DFT results

cubic sodium monosulfide (-3% biaxial strain in the (110) plane) was studied in PBE0@PBE, where its calculated smallest direct gap equals 4.285 eV. Within PBE+D4, magnesite (MgCO3) in R-3c (+1% biaxial strain in the (0001) plane, other dimensions held) is found to have a calculated smallest direct gap of 5.546 eV. Within DFT-HSE06, half-Heusler NiLuSb is found to have a calculated smallest direct gap of 1.588 eV. beta-cristobalite SiO2 in I-42d (+2.25% biaxial strain in the (001) plane, other dimensions held) was studied in DFT-r2SCAN, where its calculated smallest direct gap equals 6.351 eV. As measured, unstrained SiO2 (P42/mnm) has an optical gap of 8.75 eV (single crystal, 290 K, optical absorption threshold). Within TASK, rock-salt SrTe in Fm-3m is found to have a calculated smallest direct gap of 3.805 eV. Experiment gives it a smallest direct gap of 3.6 eV (optical spectroscopy). Within DFT-PBEsol, cubic dimagnesium silicide (-0.5% biaxial strain in the (110) plane) (remark: doubtful: the gap is so narrow that the bands may be crossed or inverted) is found to have a calculated smallest direct gap of 1.913 eV. As measured, unstrained Mg2Si (fluorite, Fm-3m) has a smallest direct gap of 2.1 eV (Γ15 to Γ1 transition, from optical spectra). Within r2SCAN0, Ti2Pt2GeSi in P-4m2 (+4.5% shear strain between [001] and [110]) is found to have a calculated smallest direct gap of 2.383 eV. ZnO in F-43m (at 3 GPa) was studied in DFT-PBE, where its calculated smallest direct gap equals 0.717 eV. Experimentally, ZnO (zinc blende, F-43m) at ambient pressure has a band gap of 3.27 eV.